First-principles data

Measurements on unstrained MgSe (zinc blende, F-43m) find a band gap of 4.05 eV (300 K).
Task: estimate the HSE06 result for NiAs-type MgSe (space group P63/mmc) (+1.5% biaxial strain in the (0001) plane, other dimensions held).
Answer: calculated band-gap energy 3.21 eV

Task: estimate the HISS+SOC result for ordered GaP₀.₂As₀.₆Sb₀.₂ (space group R3m, no. 160).
Answer: calculated band-gap energy 0.56 eV

Task: estimate the WC result for Al₇Mo (space group P2/m, no. 10).
Answer: calculated band-gap energy 0.00 eV

Q: What does HISS+SOC give for K2GeCl6 (space group I4/m) (+4.5% shear strain between [100] and [001])?
A: The calculated band-gap energy is 3.96 eV.

Q: What does PBEsol give for Na₂PRb (space group Fm-3m, no. 225)?
A: The calculated band-gap energy is 0.87 eV.

Experiment gives InP (zinc blende, F-43m) a band gap of 1.34 eV (300 K).
Q: What does revTPSS give for InP (space group P-6m2, no. 187)?
A: The calculated band-gap energy is 0.00 eV.

Task: estimate the HSE12s result for Ba3TaN3 (space group Cmcm).
Answer: calculated band-gap energy 1.02 eV

Task: estimate the AM05 result for ordered Sc₀.₂₅Ga₀.₂₅Al₀.₅N (space group P-42m, no. 111) (-1.5% uniaxial strain along [001]).
Answer: calculated band-gap energy 3.03 eV

Experimentally, unstrained TeZn (F-43m) has a band gap of 2.26 eV (bulk).
Q: What does HSE06 give for sphalerite TeZn (+6.75% shear strain between [001] and [110])?
A: The calculated band-gap energy is 1.96 eV.

Q: What does HSE06 give for AlCl₆Cs₂Li (space group Fm-3m, no. 225)?
A: The calculated band-gap energy is 5.29 eV.

Q: What does HSE06 give for CuRuTa₄W₄ (space group Cmmm, no. 65)?
A: The calculated band-gap energy is 0.00 eV.

Task: estimate the HSE06 result for GaLiPdZr (space group F-43m, no. 216).
Answer: calculated band-gap energy 1.12 eV

Experiment gives unstrained P2SnZn (I-42d) a band gap of 1.66 eV (298 K, direct).
Q: What does SCAN+rVV10 give for chalcopyrite P₂SnZn (+2% biaxial strain in the (001) plane, other dimensions held)?
A: The calculated band-gap energy is 0.89 eV.

Experiment gives unstrained NNb (Fm-3m) a band gap of 0 eV (a metal, no gap).
Q: What does HSE06 give for WC-type NNb (+3% shear strain between [11-20] and [1-100])?
A: The calculated band-gap energy is 0.00 eV.

Task: estimate the HSE06 result for Al₄Ir₅Mo₂Ru (space group I4/mmm, no. 139).
Answer: calculated band-gap energy 0.00 eV

Task: estimate the optB88-vdW result for Al₆Ga₃Hf₂Zr (space group Fmmm, no. 69) (-0.8% biaxial strain in the (001) plane).
Answer: calculated band-gap energy 0.00 eV

Q: What does r2SCAN+SOC give for HfRuSb (space group F-43m)?
A: The calculated band-gap energy is 0.00 eV.

Experiment gives unstrained AgInSe2 (chalcopyrite, I-42d) a band gap of 1.24 eV.
Task: estimate the HSE06 result for chalcopyrite AgInSe₂ (-1.5% uniaxial strain along [110]).
Answer: calculated band-gap energy 0.97 eV

In experiments on PtS (P42/mmc), the band gap is 0.64 eV (thermal gap).
Q: What does HSE06 give for cooperite (PtS)?
A: The calculated band-gap energy is 1.64 eV.

Experimentally, unstrained SiO2 (phase not stated) has a band gap of 9.0 eV (300 K).
Task: estimate the GW (G0W0@HSE06) result for alpha-cristobalite SiO2 (space group P41212) (-0.5% biaxial strain in the (001) plane).
Answer: calculated band-gap energy 9.20 eV

Q: What does HSE06 give for AgCuF₆ (space group R-3, no. 148) (+1.2% biaxial strain in the (11-20) plane) (remark: doubtful: two programs disagree under PBEsol)?
A: The calculated band-gap energy is 2.43 eV.

Q: What does LDA give for Nb6PtGa (space group Pm-3)?
A: The calculated band-gap energy is 0.00 eV.

Task: estimate the HSE06 result for Ca2OS (space group R-3m).
Answer: calculated band-gap energy 3.41 eV

Q: What does HISS give for InAl2N3 (space group Cc) (on the lattice of GaAl2N3)?
A: The calculated band-gap energy is 4.64 eV.

Task: estimate the GLLB-SC result for AlBN2 (space group P-4m2) (+1.5% biaxial strain in the (110) plane).
Answer: calculated band-gap energy 5.38 eV

When SrTe (Fm-3m) at ambient pressure is measured, the smallest direct gap is 3.6 eV (optical spectroscopy).
Q: What does r2SCAN give for SrTe (space group P6₃/mmc, no. 194) (at 3 GPa)?
A: The calculated band-gap energy is 2.14 eV.

Q: What does HSE06 give for LiNbSe3 (space group R3c)?
A: The calculated band-gap energy is 1.24 eV.

Task: estimate the PBEsol result for ZrNiCuSi2 (space group I-4m2) (+2.4% uniaxial strain along [100], other dimensions held).
Answer: calculated band-gap energy 0.00 eV

Q: What does HSE06 give for ordered Sn₀.₅Si₀.₅S₂ (space group I-4, no. 82)?
A: The calculated band-gap energy is 3.43 eV.

Q: What does GW (G0W0@HSE06) give for Ba₂LaSe₆Ta (space group R-3, no. 148)?
A: The calculated band-gap energy is 1.59 eV.

Task: estimate the HSE12 result for AlNi₂Pd (space group P4/mmm, no. 123) (at 5 GPa) (remark: doubtful: the cell isn't fully relaxed).
Answer: calculated band-gap energy 0.00 eV

Q: What does HSE06 give for Ca2Mn3As2O2 (space group I-4m2)?
A: The calculated band-gap energy is 0.00 eV.